DFT results

| compound | symmetry | case | theory | remark | result | observed |
|---|---|---|---|---|---|---|
| trigonal Pb2SbBr | P3m1 | - | GLLB-SC | - | directional harmonic mean hole mass ⟨1/mh*⟩⁻¹ 0.907 m_0 | - |
| MnSiS3 | - | two-dimensional (2D) nanosheet | rev-vdW-DF2 | - | net magnetic moment μ 0.47 μB per atom | - |
| CuAu-ordered In0.5Ga0.5Sb | - | - | GGA-PBEsol | - | formation enthalpy -0.08 eV per atom | - |
| hexagonal WS2 | P63/mmc | biaxially strained by +2% in the (0001) plane | PBE+D3(BJ) | - | lattice strain perpendicular to the (0001) planes -0.627 % | - |
| cubic ScPb2BiS6 | Fm-3m | - | GGA-PBEsol | - | calculated bandgap 0.00 eV | - |
| alpha-Ge3N4 | - | - | GGA-PBEsol | - | cell length a 8.223 Å; c-axis length 5.946 Å; volumetric mass density 5.225 g/cc; mean nearest-neighbour (NN) spacing 1.834 Å; minimum nearest-neighbour distance for Ge 1.827 Å | a = 8.196, c = 5.93 Å (α), density 5.25 g/cm³ (α) |
| trigonal ordered ReS0.5Se0.75Te0.75 | P3m1 | - | r2SCAN+rVV10 | - | volumetric mass density 9.303 g/cc; mean nearest-neighbour (NN) spacing 2.516 Å; cell length a 3.339 Å; c-axis length 26.42 Å; average distance from the Re site to its first coordination shell 2.530 Å | - |
| ordered W0.5Mo0.5Se0.75S0.25Te | - | two-dimensional (2D) nanosheet | r2SCAN meta-GGA | doubtful | ionization potential (IP) 5.73 eV | - |
| NiCuIn2 | C2/m | - | GGA-PBEsol | - | volumetric mass density 8.433 g/cc; mean nearest-neighbour (NN) spacing 2.593 Å; cell length a 10.34 Å; lattice parameter b 8.800 Å; c-axis length 5.202 Å; ∠(a, c) of the conventional cell 118.6 ° | - |
| zincblende ZnO | - | biaxially strained by -4.5% in the (110) plane | Tersoff (force field) | without LO-TO splitting | top zone-centre optical mode 753 1/cm | ZnO (P63mc): highest zone-centre phonon 552 cm⁻¹ (the silent B1 mode, at 10 K, by inelastic neutron scattering, on a single crystal) |
| TaSnTe4 | P2/m | - | GGA-PBE | doubtful: it includes the strain energy of another functional's geometry | formation enthalpy -0.21 eV per atom | - |
| Ru3Ir | Pmm2 | +1.5% biaxial strain in the (010) plane | LAK | - | DOS within ~0.2 eV of EF 0.797 states/eV per atom; Fermi-surface average of vF 5.896 10⁵ m/s | - |
| orthorhombic LaTiNS2 | I212121 | - | MACE-MPA-0 (machine-learned potential) | without LO-TO splitting | top zone-centre optical mode 597 1/cm | - |
| tetragonal Cd2ZnTe3 | I-4m2 | under uniaxial strain of -1% in the [001] direction | GGA-PBEsol | - | cell length a 4.498 Å; c-axis length 18.96 Å; volumetric mass density 5.827 g/cc; mean nearest-neighbour (NN) spacing 2.726 Å; shortest bond length from Cd to its first coordination sphere 2.794 Å; first-shell Cd bond distance (max.) 2.799 Å | - |
| tetragonal Sr2RuBiO6 | P4/mmm | keeping the Sr2RuNbO6 lattice | GGA-PBE | doubtful | spin polarisation of the electronic states near the Fermi level -55.41 % | - |
| rhombohedral HfSiO4 | R-3m | biaxially strained by +1.5% in the (0001) plane | GGA-PBE | - | E(ε) − E(0) 4.448 meV atom⁻¹; average in-plane stress (σxx + σyy)/2 (tensile > 0) 2.158 GPa | - |